Simulation summary

| formula | symmetry | case | method | result | experiment |
|---|---|---|---|---|---|
| beta-diniobium nitride | P-31m | - | r²SCAN | enthalpy of formation -1.1 eV atom⁻¹ | formation enthalpy = -255.6 kJ/mol (298.15 K, combustion bomb calorimetry) |
| N2 Sc1 Zr2 | R-3m | - | r²SCAN | shear modulus μ 105 GPa; modulus of elasticity 262 GPa | - |
| M-yttrium niobate | - | - | HSE06 (on a learned potential's structures, which DFT didn't relax again where its forces were small, with any size correction from that potential's own relaxations, and in HSE06's lattice) | HSE06-calculated migration energy Em of Cu_i along the easiest route 1.031 eV | - |
| β-cadmium diphosphide | - | Mn_{P} center | the study of a defect (r²SCAN, along one configuration coordinate) | full width at half maximum of the defect emission at 300 K 0.25 eV; defect electron-phonon coupling strength (Huang-Rhys S) 10.3 | - |
| Cu2 S1 Se2 Sn1 | Cmc2_1 | - | GGA-PBEsol | incompressibility 69 GPa | - |
| Al2 C3 N6 | R-3c | - | the study of doping limits (r²SCAN+rVV10, against HSE06's band edges) | n-type doping limit below the CBM 0.47 eV; E_pin(p-type) − E_VBM 1.01 eV; max(n-type doping limit below CBM, p-type doping limit above VBM) 1.01 eV | - |
| orthorhombic lanthanum gallate | Pnma | Zn_{i} center | r²SCAN, against HSE06's band edges | donor level below the CBM 1.20 eV; depth ΔE of the deepest defect level from the closer of Ec and Ev 1.20 eV | - |
| O9 Te2 V2 | Fdd2 | - | r²SCAN+rVV10 | incompressibility 47 GPa | - |